Simulation summary

Calculations on GeO8Ti2Zr (010) (space group #35) (slab thickness = 9.9 Å) with HSE06 hybrid DFT yield an electron affinity of 5.4 eV.
With PET-MAD-S 1.6 (machine-learned potential), we obtain for Ag2I8KLi4Na (space group #8) an elastic Debye temperature θ_D of 87.47 K.
With DFT (PBEsol), we obtain for Al4Cu2Fe (0001) (space group #166) (slab thickness = 13.2 Å) an electron work function of 4.3 eV.
Calculations on MgO4V2 (space group #156) with r2SCAN meta-GGA yield a near-Fermi-level density of states (DOS, window half-width ≈ 0.4 eV) of 0.382 states/eV per atom, a spin polarisation near the Fermi level of 99.84 % and a highest spin magnetic moment among all atomic sites of 1.710 Bohr magnetons. Experiment gives MgO4V2 (tetragonally distorted spinel, I-4m2) an ordered moment of 0.47 μB (for V, neutron diffraction).
With r2SCAN meta-GGA, we obtain for BaF5Ga (space group #15) (remark: doubtful) a direction-averaged hole mass m_h (harmonic mean) of 8.581 m0.
With DFT (PBEsol), we obtain for Hf5AlPb2 (space group I4/mcm) (remark: without LO-TO splitting) a highest-frequency Γ mode without LO–TO splitting of 356 cm⁻¹.
With DFT (PBEsol), we obtain for Ag5BiPd6 (010) (space group #65) (slab thickness = 6.2 Å) a surface formation energy of 1.4 J/m^2.
Calculations on Cd4SSe3Te2Zn2 (space group #8) with Stillinger-Weber (force field) yield an average volume per atom of 27 Å³/atom.
With r²SCAN+SOC, we obtain for Ge2IrLaMg (space group #119) a calculated band-gap energy of 0.0 eV.
Calculations on AgMnO2 (100) (space group #12) (slab thickness = 10.7 Å) with PBEsol+SOC (remark: not the ground state) yield a highest spin magnetic moment among all atomic sites of 3.627 Bohr magnetons and a largest single-atom μ_orb (magnitude) of 0.005 Bohr magnetons.
With r²SCAN+rVV10, we obtain for nitrogen incorporated on the sulfur sublattice (N_{S}) (site 1 of 2) in CS3Y4 (space group #139) (site fraction 1/12) a near-Fermi-level density of states (DOS, window half-width ≈ 0.4 eV) of 0.256 states/eV per atom.
With HSE06 hybrid DFT, we obtain for a neutral vacant nitrogen site (Va_{N}) in InN2Zr3 (space group #194) (supercell of 36 atoms) a near-Fermi-level density of states (DOS, window half-width ≈ 0.4 eV) of 0.389 states/eV per atom.
Calculations on B4ReU (010) (space group #65) (slab thickness = 4.6 Å) with N12 yield an electron work function of 3.0 eV.
Calculations on O substituting for N (5-fold site) in K2BC3N3 (space group Fdd2) (1 in 12) with DFT (PBEsol) yield a M_tot per cell of 1 Bohr magnetons and a highest spin magnetic moment among all atomic sites of 0.192 Bohr magnetons.
Calculations on fluorine incorporated on the oxygen sublattice (F_{O}) (next to 3 Mg and 1 Zn) in ordered Mg0.5Zn0.5O (space group #26) (site fraction 1/16) with MS-PBEl (remark: doubtful: it includes the strain energy of another functional's geometry) yield a substitution energy E_sub of 0.6 eV.
Calculations on rhombohedral EuFO (0001) (slab thickness = 12.8 Å) with DFT (PBEsol) yield a mean NN distance of 2.346 Å, a slab thickness between the outermost nuclei of 11.05 Å and a min. internuclear distance of 2.293 Å.
Calculations on a (010)-oriented film of AlO3Y (thickness: approx. 11 Å, indexing: ordered cell, substitution: Se for outermost O) with HSE06 hybrid DFT yield a calculated band-gap energy of 1.8 eV.
Calculations on MgRu2Sn2 (space group #127) with r2SCAN meta-GGA yield an a-axis length of 7.452 Å, a cell length c of 3.209 Å, a calculated density of 8.645 g/cm3, a mean NN distance of 2.710 Å and a min. internuclear distance of 2.671 Å.
With DFT (PBEsol), we obtain for InRuSc (space group #189) an average volume per atom of 18 Å³/atom.
With HSE06 hybrid DFT, we obtain for a (100) film of InGaN2 (about 8 Å thick ({11-20} on the underlying hexagonal axes), with Al for the outermost In) an ionization potential (IP) of 6.2 eV.
With DFT (PBEsol), we obtain for RuTa (space group #65) an average volume per atom of 15 Å³/atom. In experiments on RuTa (P4/mmm), the volume is 15.37 Å³/atom (diffraction).
With r2SCAN meta-GGA, we obtain for a neutral rhodium-on-magnesium antisite (Rh_{Mg}) (12-fold site) in Mg2RhZr (space group #12) (supercell of 32 atoms) a mean outward NN displacement Δr around the defect of -0.107 Å and a largest atomic shift in the host crystal of 0.210 Å.
Calculations on MnNiSn (11-20) (space group #194) (slab thickness = 6.5 Å) with HSE06 hybrid DFT yield a calculated band-gap energy of 0.0 eV.
With r²SCAN+D3(BJ), we obtain for antimony incorporated on the selenium sublattice (Sb_{Se}) (site 1 of 6) in Mo3NbSe6Te2 (space group #1) (site fraction 1/12) (remark: doubtful: the average over energy may be far from the value at the Fermi level itself, and can even change the other way) a near-Fermi-level density of states (DOS, window half-width ≈ 0.4 eV) of 0.428 states/eV per atom.
Calculations on CaCoH6Li (110) (space group #216) (slab thickness = 9.4 Å) with vdW-DF-C09 yield an electron affinity of 2.9 eV.
With r2SCAN meta-GGA, we obtain for the (100) surface of AgZn2GaS4 (space group I-42m) (11.0 Å film) a surface formation energy of 0.8 J/m^2.
Calculations on iron incorporated on the manganese sublattice (Fe_{Mn}) in L12 GeMn3 (site fraction 1/24) with SevenNet-l3i5 (machine-learned potential) yield a substitution energy E_sub of -0.1 eV.
With PET-OMat-S (machine-learned potential), we obtain for Cu8Si (100) (space group #139) (slab thickness = 15.0 Å) a surface formation energy of 1.6 J/m^2.
Calculations on a neutral vacant indium site (Va_{In}) in ordered In0.2Al0.8P (space group #119) (supercell of 50 atoms) with PBE0 yield a calculated maximum gap around the Fermi energy of 1.248 eV, a calculated energy gap between occupied and unoccupied states of 0.000 eV, a M_tot per cell of 1 Bohr magnetons and a highest spin magnetic moment among all atomic sites of 0.135 Bohr magnetons.
With r2SCAN meta-GGA, we obtain for a neutral vacant titanium site (Va_{Ti}) in NSnTi2 (space group #194) (supercell of 32 atoms) a near-Fermi-level density of states (DOS, window half-width ≈ 0.4 eV) of 0.606 states/eV per atom.
With HSE06 hybrid DFT, we obtain for Fe5Ni6Si (space group #12) a near-Fermi-level density of states (DOS, window half-width ≈ 0.4 eV) of 0.304 states/eV per atom, a spin polarisation near the Fermi level of -30.11 % and a highest spin magnetic moment among all atomic sites of 3.284 Bohr magnetons.
Calculations on the (11-20) surface of RuIr (space group P-6m2) (4.1 Å film) with rev-vdW-DF2 (remark: doubtful: it includes the strain energy of another functional's geometry) yield a surface formation energy of 3.5 J/m^2.